{"formula": "CuIn2SnO6", "sg": "P-6m2", "case": "at 20 GPa", "xc": "r²SCAN", "lattice parameter along the a axis [Å]": 3.435, "c-axis lattice parameter [Å]": 11.17, "crystallographic density Dx [g/cm^3]": 7.388, "mean nearest-neighbour distance [Å]": 1.957, "distance from copper to the closest atom in its first coordination shell [Å]": 1.867, "largest Cu–ligand distance in the first coordination shell [Å]": 1.983}
{"formula": "Ge5Sn3", "sg": "Amm2, no. 38", "case": "external pressure of 5 GPa", "xc": "PBE", "lattice parameter along the a axis [Å]": 4.169, "b [Å]": 8.399, "c-axis lattice parameter [Å]": 11.96, "crystallographic density Dx [g/cm^3]": 5.705, "mean nearest-neighbour distance [Å]": 2.524, "mean radius of the first coordination shell around the tin site [Å]": 2.631}
{"formula": "Ti3C2Si", "sg": "P6_3/mmc, no. 194", "case": "biaxial ε∥ = +1.6%, (0001) plane", "xc": "PBEsol", "lattice parameter along the a axis [Å]": 3.092, "c-axis lattice parameter [Å]": 17.43, "crystallographic density Dx [g/cm^3]": 4.505, "mean nearest-neighbour distance [Å]": 2.205, "distance from titanium to the closest atom in its first coordination shell [Å]": 2.089, "largest Ti–ligand distance in the first coordination shell [Å]": 2.186, "lab value": "unstrained Ti3C2Si (MAX phase, P63/mmc): a = 3.06, c = 17.67 Å; unstrained Ti3C2Si (P63/mmc): density 4.53 g/cm³ (ceramic)"}
{"formula": "CoPd2Sb", "sg": "P-3m1, no. 164", "xc": "PBE", "lattice parameter along the a axis [Å]": 4.349, "c-axis lattice parameter [Å]": 8.211}
{"formula": "HfTiNbN3", "sg": "P3m1, no. 156", "xc": "r²SCAN", "lattice parameter along the a axis [Å]": 3.106, "c-axis lattice parameter [Å]": 7.626, "crystallographic density Dx [g/cm^3]": 9.415, "mean nearest-neighbour distance [Å]": 2.175}
{"formula": "Cd5S3Se2", "sg": "Cm, no. 8", "case": "biaxial ε∥ = +3%, (001) plane", "xc": "PBE", "lattice parameter along the a axis [Å]": 14.58, "b [Å]": 4.394, "c-axis lattice parameter [Å]": 10.39, "crystallographic density Dx [g/cm^3]": 4.835, "mean nearest-neighbour distance [Å]": 2.607, "distance from cadmium to the closest atom in its first coordination shell [Å]": 2.582}
{"formula": "Co2Cu2As", "sg": "P2", "xc": "PBE", "lattice parameter along the a axis [Å]": 4.968, "b [Å]": 5.173, "c-axis lattice parameter [Å]": 5.011, "β (conventional cell) [degrees]": 92.70}
{"formula": "SrCu2Ga", "sg": "R-3m", "xc": "r²SCAN", "lattice parameter along the a axis [Å]": 4.238, "c-axis lattice parameter [Å]": 16.04, "crystallographic density Dx [g/cm^3]": 5.680, "mean nearest-neighbour distance [Å]": 2.610, "lab value": "a = 4.271, c = 15.925 Å (diffraction)"}
{"formula": "Na2LiS3", "sg": "Amm2, no. 38", "case": "biaxial ε∥ = -1%, (001) plane", "xc": "PBEsol", "lattice parameter along the a axis [Å]": 5.105, "b [Å]": 12.61, "c-axis lattice parameter [Å]": 7.384, "crystallographic density Dx [g/cm^3]": 2.084, "mean nearest-neighbour distance [Å]": 2.440, "distance from sulfur to the closest atom in its first coordination shell [Å]": 2.134}
{"formula": "Cs2Co3TiF12", "sg": "C2/m, no. 12", "xc": "PBE+U", "lattice parameter along the a axis [Å]": 12.81, "b [Å]": 7.383, "c-axis lattice parameter [Å]": 7.676, "β (conventional cell) [degrees]": 123.8}
{"formula": "Sc2TaNbN4", "sg": "P-6m2", "case": "P-6m2 order with 40% unlike pairs", "xc": "PBE", "lattice parameter along the a axis [Å]": 3.078, "c-axis lattice parameter [Å]": 10.62, "crystallographic density Dx [g/cm^3]": 7.999, "mean nearest-neighbour distance [Å]": 2.217}
{"formula": "Mg5ZnO6", "sg": "Cmmm, no. 65", "case": "biaxial ε∥ = +1%, (001) plane", "xc": "PBEsol", "lattice parameter along the a axis [Å]": 4.264, "b [Å]": 12.79, "c-axis lattice parameter [Å]": 4.192, "crystallographic density Dx [g/cm^3]": 4.109, "mean nearest-neighbour distance [Å]": 2.096, "distance from zinc to the closest atom in its first coordination shell [Å]": 2.096}